First-principles data

PBEsol gives aluminium arsenate (AlAsO$_4$) (#82) (cell parameters taken from AlPO$_4$) a compression modulus of 25 GPa. As measured, unstrained AlAsO4 (low-quartz type, P3121) has a bulk modulus of 36 GPa (single crystal, single-crystal X-ray diffraction in diamond-anvil cell).

GFN1-xTB (tight binding) predicts that GaB4P5 (Cm) (-1.2% biaxial strain in the (001) plane) has a calculated E$_g$^dir of 1.331 eV.

PBE gives CuCdAuLa (#216) (6 GPa) a mean density of states in a window of roughly ±0.2 eV centred on E$_F$ of 0.846 states/eV per atom and a Fermi velocity averaged over the Fermi surface of 4.653 10⁵ m/s.

mBJ predicts that In4SbAs2P (P-42m) has a calculated E$_g$^dir of 0.258 eV.

r2SCAN predicts that Ca3RhFeO6 (R-3c) has a largest atomic spin magnetic moment of 4.010 Bohr magnetons.

r2SCAN predicts that a 2D sheet of tungsten diselenide (WSe$_2$) (cell parameters taken from PtSe$_2$) has a WF of 5.00 eV.

PET-OMat-S (machine-learned potential) gives NbTi$_3$C$_4$ (#215) a lowest Γ-point phonon frequency excluding acoustic modes (imaginary reported as negative) of 192.1 cm-1.

PBE+D3(BJ) predicts that ordered WSe$_{0.5}$Te$_{1.5}$ (#156) (1.5 GPa) (remark: without LO-TO splitting) has an ω$_{max}$(Γ) of 277 cm-1.